Formula, Symmetry, System, measured, Method, Result
TmCoSi, Pnma, -, -, DFT (r2SCAN), volume 16.0 Å³/atom
NiV2O6, P-1, "ion: Li, by: interstitial, directions: 1", -, "r2SCAN+U (on a learned potential's structures, which DFT didn't relax again where its forces were small, with any size correction from that potential's own relaxations)", interstitial Li migration barrier along the lowest-energy path 1.193 eV
monoclinic As2SeS2, "P21/c, no. 14", -, -, r2SCAN+rVV10, volume 24.3 Å³/atom
Nb2Ir, P42/mnm, (310) surface, -, r2SCAN+rVV10, γ_surf 3.04 J m-2
monoclinic ordered W0.6875Mo0.3125, "Pm, no. 6", F_i, -, DFT (r2SCAN), E_bind (single F interstitial) -1.83 eV; relaxation volume Ω_rel of an interstitial fluorine atom 10.9 Å³; net cell magnetic moment change ΔM for one added F atom 0.00 μB
orthorhombic WZn3N4, "Pmn21, no. 31", -, -, DFT (r2SCAN), Eb (hydrogenic donor) 91.8 meV; aB* of a hydrogen-like donor 6.35 Å; static permittivity εs in the screened Coulomb potential of a point charge 12.3
monoclinic HfRhSr2O6, "P21/c, no. 14", -, -, DFT (r2SCAN), magnetic moment per atom 0.10 μ_B/atom
tetragonal SnHgTl2Se4, "I-42m, no. 121", -, band gap 1.26 eV, an optimally tuned hybrid with spin-orbit coupling, calculated band-gap energy 1.25 eV
tetragonal Ga2NiCo(102), "P4/mmm, no. 123", -, -, RPBE, C adsorption energy (RPBE) 2.431 eV; CH3 adsorption energy (RPBE) 1.14 eV; RPBE adsorption energy difference ΔE_C − ΔE_CH3 1.29 eV
MS2-LiB, P63/mmc, (0001) surface, -, DFT (r2SCAN), γ_surf 0.18 J m-2
orthorhombic Zn3Au4Ca2, "Cmcm, no. 63", -, -, DFT (r2SCAN), volume 18.7 Å³/atom
tetragonal lanthanum orthovanadate, "I41/amd, no. 141", Ti_V, -, "r2SCAN, against HSE06's band edges", donor CTL below the CB minimum 3.65 eV; acceptor transition level relative to the valence band maximum 1.17 eV; ionisation energy of the defect's deepest level with respect to the closer band edge 1.17 eV; photon energy ħω_max at the maximum of the defect emission band 2.38 eV; classical capture barrier 1.38 eV